Calculated properties

PBEsol+SOC gives Ni2AsSb [P-6m2] (under an applied pressure of 2 GPa) a density of states within about 0.2 eV of the Fermi level of 0.511 states/eV per atom and a mean Fermi velocity of 5.761 10⁵ m/s. HSE06@PBE predicts that HfZrCl8 [P2] (biaxially strained by +3% in the (001) plane) has a calculated smallest direct gap of 5.297 eV. PET-OMat-S (machine-learned potential) gives TiHfC2 [P63mc] a bulk modulus of 155 GPa. GGA-PBE gives HZO (HfZrO4) [I-4m2] a calculated smallest direct gap of 4.349 eV. GGA-PBE gives La2ScAlO6 [P4/mmm] (remark: doubtful) a hole mass (harmonic mean over directions) of 1.040 m_e. PW91 gives alpha-tungsten(VI) oxide [P4/nmm] (biaxially strained by -1% in the (100) plane) a calculated band gap of 0.37 eV. In the lab, unstrained WO3 (P21/c) shows a band gap of 2.7 eV (indirect). GGA-PBEsol predicts that Sc6HgAlC2 [P4/mmm] (biaxially strained by -1.5% in the (001) plane) has a strain normal to the (001) plane of 0.701 %. r²SCAN gives MnAu2 [I4/mmm] (under an applied pressure of 15 GPa) a calculated band gap of 0.00 eV. MACE-MPA-0 (machine-learned potential) gives molybdenum monoboride (MoB) [I41/amd] a formation energy of -0.52 eV/atom. Experimentally, MoB (I41/amd) has a formation enthalpy of -104 kJ/mol (at 298 K). WC gives anatase-type zirconium dioxide a calculated band gap of 3.90 eV. Measurements on ZrO2 (phase not stated) find a band gap of 5.8 eV (indirect). rVV10 predicts that MnSbS3 [R-3] has an electron effective mass of 0.83 m_e. GGA-PBE predicts that cubic SrNbO3 has a shear modulus (Hill average) of 83.99 GPa, a Young's modulus (Hill average) of 217.1 GPa, an elastic constant C11 of 345.3 GPa, an elastic constant C12 of 88.39 GPa, an elastic constant C44 of 62.78 GPa and a Poisson's ratio (Hill average) of 0.292.